First-principles data

Within GFN1-xTB (tight binding), Bi₂GeTe₄ (I-4m2, #119) is found to have a cell volume per atom of 29.2 Å³ per atom. Experiment gives Bi2GeTe4 (R-3m) a volume of 29.61 Å³/atom (diffraction). ordered Ta₁.₅Nb₀.₅WPt (Pmm2, #25) was studied in MACE-MPA-0 (machine-learned potential), where its formation energy equals -0.31 eV per atom.